First-principles data

| crystal | symmetry | system | functional | remark | result | experiment |
|---|---|---|---|---|---|---|
| Pt4GeSi | C2/m | - | MACE-MPA-0 (machine-learned potential) | doubtful | volume 16.2 Å³/atom | - |
| Al2GaN3 | P-3m1 | +2.4% biaxial strain in the (10-10) plane | PET-OMAD-S (machine-learned potential) | - | energy relative to the unstrained cell 17.39 meV/atom; mean in-plane stress, positive in tension 12.64 GPa | - |
| YScMgO4 | Aem2 | at 12 GPa | GGA-PBEsol | - | calculated band gap 3.56 eV | - |
| MgZn3O4 | P3m1 | -0.8% biaxial strain in the (0001) plane | GGA-PBEsol | - | volume 11.8 Å³/atom | - |
| CsCl-type cobalt monoaluminide | - | - | GGA-PBE | - | density of states within about 0.2 eV of the Fermi level 0.415 states/eV per atom; mean Fermi velocity 3.184 10⁵ m/s | - |
| cubic lead titanium oxide | Pm-3m | at 5 GPa | CHGNet 0.3.0 (machine-learned potential) | - | volume 12.2 Å³/atom | PbTiO3 (P4mm) at ambient pressure: volume = 12.63 Å³/atom (diffraction) |
| AgCo2Sn | Pmm2 | - | GGA-PBEsol | - | density 10.02 g/cm³; mean distance to the nearest neighbour 2.647 Å; lattice constant a 4.358 Å; lattice constant b 5.341 Å; lattice constant c 4.905 Å; mean distance from the Co site to its 12 nearest neighbours 2.718 Å | - |
| RuTiPb2O6 | P4/mmm | - | HSE | - | magnetic moment 0.20 μB/atom | - |